Q: What does DFT (r2SCAN) give for Ba2Lu2O5 (P4/mmm) (+1.5% biaxial strain in the (001) plane)?
A: The mean electronic relative permittivity is 4.007, the long-wavelength refractive index (mean over directions) is 2.002 and the birefringence (extraordinary less ordinary index) is 0.037.

Q: What does DFT (r2SCAN) give for SrSe3 (Pc) (remark: doubtful)?
A: The mean electronic relative permittivity is 7.304 and the long-wavelength refractive index (mean over directions) is 2.703.

Q: What does DFT-PBEsol give for RbGaSbH (P3m1) (remark: doubtful)?
A: The mean electronic relative permittivity is 10.54 and the long-wavelength refractive index (mean over directions) is 3.247.

Q: What does r2SCAN+D3(BJ)-ATM give for In2Al3PAs4 (I-4m2) (+3.6% shear strain between [001] and [100])?
A: The mean electronic relative permittivity is 9.303 and the long-wavelength refractive index (mean over directions) is 3.050.

Q: What does DFT (r2SCAN) give for RbLiZnO$_2$ (C2/m)?
A: The mean electronic relative permittivity is 3.310 and the long-wavelength refractive index (mean over directions) is 1.819.

Task: estimate the r2SCAN+D3(BJ) result for orthorhombic LaTaO$_4$ (uniaxial strain ε = +1% along [010]).
Answer: mean electronic relative permittivity 4.682 and long-wavelength refractive index (mean over directions) 2.164
As measured, unstrained LaTaO4 (monoclinic P21/c) has an electronic permittivity of 4.63 (ceramic, 300 K, infrared reflectivity fit).

Task: estimate the DFT-PBEsol result for Ca$_2$MgAsSb (Cmc2$_1$) (pressurized to 4 GPa) (remark: doubtful).
Answer: mean electronic relative permittivity 10.62 and long-wavelength refractive index (mean over directions) 3.259

Task: estimate the DFT (LDA) result for Cs$_2$HfBr$_4$I$_2$ (I4/mmm).
Answer: mean electronic relative permittivity 3.654, long-wavelength refractive index (mean over directions) 1.911 and birefringence (extraordinary less ordinary index) 0.069

Task: estimate the DFT (r2SCAN) result for Sr2ZnCdC4N8 (Amm2).
Answer: mean electronic relative permittivity 3.340 and long-wavelength refractive index (mean over directions) 1.827

Q: What does DFT (LDA) give for MgSnCl6 (R-3)?
A: The mean electronic relative permittivity is 3.870 and the long-wavelength refractive index (mean over directions) is 1.967.

Q: What does r2SCAN+D3(BJ)-ATM give for CuAg2C3N3S3 (Cm) (+2.4% biaxial strain in the (001) plane)?
A: The mean electronic relative permittivity is 3.633 and the long-wavelength refractive index (mean over directions) is 1.906.

Q: What does DFT-PBEsol give for Cu3K2RbAsP (R3m, no. 160) (remark: doubtful)?
A: The mean electronic relative permittivity is 7.817 and the long-wavelength refractive index (mean over directions) is 2.796.

Task: estimate the DFT-PBEsol result for RbGaGeBr$_5$Cl (P1).
Answer: mean electronic relative permittivity 3.663 and long-wavelength refractive index (mean over directions) 1.914

Q: What does DFT (r2SCAN) give for MgIn$_2$Cl$_4$ (C2/m)?
A: The mean electronic relative permittivity is 3.942 and the long-wavelength refractive index (mean over directions) is 1.985.

Task: estimate the DFT-PBEsol result for KTlO$_2$ (P$\bar{3}$m1) (remark: doubtful).
Answer: mean electronic relative permittivity 4.888 and long-wavelength refractive index (mean over directions) 2.211

Q: What does DFT (r2SCAN) give for Ag$_5$ScF$_8$ (C2/m)?
A: The mean electronic relative permittivity is 3.044 and the long-wavelength refractive index (mean over directions) is 1.745.